- Ni2GeSi (Pmc2_1), +2% uniaxial strain along [001]: MACE-MPA-0 (machine-learned potential) atomic volume 12.9 Å3/atom
- Cu3Au-type Au3Pd: CHGNet 0.3.0 (machine-learned potential) atomic volume 17.4 Å3/atom
- Al8Cu2PtAg (C222): DFT-PBE atomic volume 16.1 Å3/atom
- NiCoFeCr (Pmm2): MEAM (force field) atomic volume 11.4 Å3/atom
- alpha-TiNBr (Pmmn), +1.5% biaxial strain in the (001) plane: DFT (LDA) atomic volume 17.3 Å3/atom; vs measured: unstrained TiNBr (Pmmn): volume 18.26 Å³/atom (diffraction)
- copper dibromide (C2/m), -1.6% biaxial strain in the (001) plane: GFN1-xTB (tight binding) (remark: doubtful: it relaxed to a cell whose proportions differ from the given one's by over 8%) atomic volume 23.7 Å3/atom; vs measured: unstrained CuBr2 (C2/m): volume 25.58 Å³/atom (293 K, diffraction)
- Zn3MgO4 (Pmc2_1), Pmc21 order with 42% unlike pairs: rigid-ion Morse (force field) atomic volume 11.7 Å3/atom
- Ti2ZrHf3N6 (Pm), -0.75% biaxial strain in the (001) plane: DFT-PBE atomic volume 11.0 Å3/atom